A free-standing 2D crystal of ordered Ge$_{0.5}$Sn$_{0.5}$Se$_2$ was studied in PBEsol, where its computed minimum direct band gap equals 0.362 eV.

Within vdW-DF-cx, BaS (barium sulfide) [Pm$\bar{3}$m] is found to have a formation energy of -2.28 eV/atom. Experimentally, BaS (Fm-3m) has a formation enthalpy of -460 kJ/mol (298 K, tabulated standard enthalpy).

Sr$_2$CaHf$_2$O$_7$ (strontium calcium hafnium oxide) [I4mm] was studied in LDA, where its computed band gap equals 3.49 eV.

Hf4TiSnSi2O16 [P-4m2] was studied in LDA, where its lattice parameter along the a axis equals 6.616 Å, its cell parameter along the c axis equals 6.222 Å, its crystal density equals 7.272 g/cm3 and its average nearest-neighbour interatomic distance equals 1.797 Å.

Within HSE06@PBE, LaSi$_2$NbO$_8$ [I$\bar{4}$m2] is found to have a computed minimum direct band gap of 4.480 eV.

Within SevenNet-l3i5 (machine-learned potential), the Co-Ni-Al compound CoNiAl [I4mm] (remark: doubtful: it relaxed to a cell whose proportions differ from the given one's by over 8%) is found to have a C$_{44}$ of 101.0 GPa.

Within GFN1-xTB (tight binding), WMo3S7Se [P3m1] (-1% biaxial strain in the (0001) plane) (remark: doubtful: it relaxed to a cell whose proportions differ from the given one's by over 8%) is found to have a harmonic mean of the directional hole effective masses of 0.851 mₑ, a strain-induced change in total energy of 2.236 meV per atom and an avg. in-plane stress (+ = tension) of -2.036 GPa.

Within PBEsol, CaTi$_2$ZrO$_6$ (calcium titanium zirconium oxide) [Fm$\bar{3}$m] is found to have a computed band gap of 0.00 eV.

CdZn5STe5 [P3m1] was studied in PBEsol, where its formation energy equals -0.41 eV/atom.

TiS$_2$ (titanium sulfide) [P$\bar{3}$m1] (biaxially strained by +1.5% in the (0001) plane) was studied in LDA (remark: doubtful), where its electronic density of states near the Fermi level (within about 0.2 eV) equals 0.186 states/eV per atom.

Within PBE, YPbPS [P4/mmm] (+2.4% biaxial strain in the (001) plane, other dimensions held) is found to have an average nearest-neighbour interatomic distance of 2.917 Å, a shortest bond length from S to its first coordination sphere of 2.917 Å and a distance from S to its farthest first-shell neighbor of 2.973 Å.

BaPbHf$_2$O$_6$ (barium lead hafnium oxide) [P4/mmm] was studied in SevenNet-0 (machine-learned potential), where its softest optical mode frequency at q = 0 (negative if unstable) equals -85.78 1/cm.

PbZnSSe [R3m] was studied in PBEsol, where its formation energy equals -0.46 eV/atom.

ordered Mg$_{0.75}$Zn$_{0.25}$O [Pm$\bar{3}$m] was studied in HSE06@PBE, where its computed band gap equals 4.21 eV.

CdFeF4 [P4/mmm] was studied in LDA, where its formation energy equals -2.09 eV/atom.

ordered W$_{0.125}$Mo$_{0.875}$N [Cm] (3 GPa) was studied in PBE, where its electronic density of states near the Fermi level (within about 0.4 eV) equals 0.401 states/eV per atom.

Within PBE+D3(BJ), Al$_2$B$_2$Sb$_3$P [P$\bar{6}$m2] is found to have a computed band gap of 0.00 eV.

Within r2SCAN, γ-TiCu (-0.75% uniaxial deformation along [110]) is found to have a mean atomic volume of 14.1 Å3/atom. Experimentally, unstrained TiCu (P4/nmm) has a volume of 14.22 Å³/atom (diffraction).

α-cristobalite SiO$_2$ [P4$_1$2$_1$2] was studied in PBEsol, where its lattice parameter along the a axis equals 5.046 Å, its cell parameter along the c axis equals 7.035 Å, its crystal density equals 2.228 g/cm3, its average nearest-neighbour interatomic distance equals 1.620 Å, its shortest bond length from Si to its first coordination sphere equals 1.620 Å and its distance from Si to its farthest first-shell neighbor equals 1.620 Å. Experimentally, it has a = 4.96, c = 6.94 Å (α-cristobalite) and a density of 2.3 g/cm³ (cristobalite, listed as specific gravity).

Within LDA, SnCuO$_2$ (tin copper oxide) [P4mm] (remark: without LO-TO splitting) is found to have a top zone-centre optical mode of 573 1/cm.

Within PBE, BePdF$_6$ (beryllium palladium fluoride) [R$\bar{3}$] (biaxially strained by -3.6% in the (0001) plane) (remark: doubtful) is found to have an electron effective mass of 3.10 mₑ.

Ti$_3$Cr$_2$N$_5$ (titanium chromium nitride) [C2/m] ((010) plane strained biaxially by +1.6%, remaining dimensions unchanged) was studied in PBE, where its magnetic moment equals 0.43 μB per atom.

LaYGa$_2$O$_6$ (lanthanum yttrium gallium oxide) [R32] (+2% uniaxial deformation along [0001]) was studied in HSEsol, where its computed band gap equals 5.53 eV.

Within rigid-ion Morse (force field), ordered Sn$_{0.75}$Ge$_{0.25}$O$_2$ [Immm] (biaxially strained by +1% in the (100) plane) is found to have a mean atomic volume of 11.5 Å3/atom.

MgY$_2$Ge$_2$ (magnesium yttrium germanide) [P4/mbm] (biaxially strained by +1.5% in the (100) plane) was studied in PBEsol, where its cell parameter along the c axis equals 4.252 Å, its crystal density equals 5.208 g/cm3, its average nearest-neighbour interatomic distance equals 2.750 Å, its shortest bond length from Mg to its first coordination sphere equals 2.826 Å, its distance from Mg to its farthest first-shell neighbor equals 2.895 Å and its ε$_{zz}$ (z normal to the (100) plane) equals -1.023 %.

Within GFN1-xTB (tight binding), ordered Ga$_{0.125}$Al$_{0.875}$As [C2/m] (-2.25% uniaxial deformation along [100]) (remark: doubtful: it relaxed to a cell whose proportions differ from the given one's by over 8%) is found to have a mean atomic volume of 16.9 Å3/atom.

ordered Ge$_{0.5}$Si$_{0.5}$O$_2$ [Cc] (biaxially strained by +0.8% in the (001) plane) was studied in PBEsol, where its electron effective mass equals 0.57 mₑ.

LuTaO$_4$ (lutetium tantalum oxide) [Immm] was studied in r2SCAN, where its electron effective mass equals 1.64 mₑ.

FeNiGeSi [P21] was studied in PET-OMat-S (machine-learned potential), where its formation energy equals -0.32 eV/atom.

MgHfO$_3$ (magnesium hafnium oxide) [P4mm] was studied in r2SCANh, where its computed minimum direct band gap equals 3.725 eV.

WO$_3$ (tungsten oxide) [P$\bar{4}$2$_1$m] (biaxially strained by -1.2% in the (001) plane) was studied in PBE, where its mean atomic volume equals 14.2 Å3/atom. Experimentally, unstrained WO3 (P21/c) has a volume of 13.22 Å³/atom (diffraction).

ordered Sc$_{0.5}$Ga$_{0.5}$N [C2/m] (keeping the ScInN$_2$ lattice) was studied in PBE, where its computed minimum direct band gap equals 1.088 eV.